compound	space group	case	method	remark	calculated band gap [eV]	measured
MoTi4	I4/m	-	GGA-PBEsol	-	0.00	-
L12 TiPt3	Pm-3m	-	rev-vdW-DF2	-	0.00	-
wolframite-type MgMoO4	P2/c	-	AM05+SOC	-	2.50	MgMoO4 (C2/m): optical gap = 4.97 eV (the energy at which the edge's Urbach tails converge, from 100 to 500 K, by optical absorption, on a single crystal)
Zn2SeS	P4/mmm	1 + 1 superlattice	HSE06 hybrid DFT	-	0.00	-
Bi2GaGe2InSe2	P3m1	1 + 1 superlattice	HSE06+D3	-	0.68	-
C2NbV	P4/mmm	1 + 1 superlattice	HSE06 hybrid DFT	-	0.00	-
CdSc2O	R-3m	-	HISS	-	0.00	-
HfZrTi2Se2Te6	Pm	2 + 2 superlattice	r2SCAN+D3(BJ)	-	0.00	-
Au3BiInSb	Cmme	2 + 2 superlattice	HSE06 hybrid DFT	-	0.00	-
orthorhombic ruthenium diboride	-	-	AM05	-	0.00	band gap = 0 eV (orthorhombic layered, puckered boron honeycomb, metallic, no gap)
CuTa5	P4/mmm	-	HSE06 hybrid DFT	-	0.00	-
FeTa2V	P4/mmm	-	WC	-	0.00	-
Te2Se	-	sheet	HSE12s	-	1.12	-
At2Ba	P-3m1	-	DD-r2SCANH	-	4.90	-
Fe2GaNi inverse Heusler alloy	-	-	MS-PBEl	-	0.00	-
Cr2NiB2	Immm	-	r2SCAN-L	-	0.00	-
D019 trititanium aluminide	-	-	BEEF-vdW	-	0.00	band gap = 0 eV (metallic, no gap)
FeNi4	I4/m	-	GGA-PBEsol	-	0.00	-
BaGe2Ni2Si2SrZn2	C222	1 + 1 superlattice	HLE17	-	0.00	-
Au2Ta3W3	R32	1 + 1 superlattice	LDA+SOC	-	0.00	-
Ba2CsKSb2	P-6m2	2 + 2 superlattice	HSE06 hybrid DFT	-	0.93	-
CdK2PbRb2SnZn	Cm	2 + 2 superlattice	HSE06 hybrid DFT	-	0.55	-
La3OY	Pm-3m	-	GGA-PBEsol	-	0.00	-
BaGaNi2	R-3m	-	r2SCAN meta-GGA	-	0.00	-
wurtzite gallium phosphide	-	-	HSE06 hybrid DFT	-	2.26	GaP (P63mc): band gap = 2.19 eV (nanostructure, film, 10 K, photoluminescence excitation)
Co8Cu2TaW	P-4m2	2 + 2 superlattice	r2SCAN meta-GGA	-	0.00	-
S4Se3Sn2TeZr2	P3m1	4 + 4 superlattice	rev-vdW-DF2	-	0.00	-
Ba2O6TiZr	P4mm	1 + 1 superlattice	HSE06 hybrid DFT	doubtful: two programs disagree under PBEsol	3.98	Ba2O6TiZr (alloy, Pm-3m): band gap = 3.3 eV (diffuse reflectance)
PbSe2Sn	-	isolated sheet, two layers, parallel, Pb over Sn	rVV10	-	0.00	-
3R-TaS2	R3m	-	OFR2	-	0.00	-
FeMoTa2	P4/mmm	-	GGA-PBEsol	-	0.00	-
HfZrNb4N2	P21/m	2 + 2 superlattice	HSE06 hybrid DFT	-	0.00	-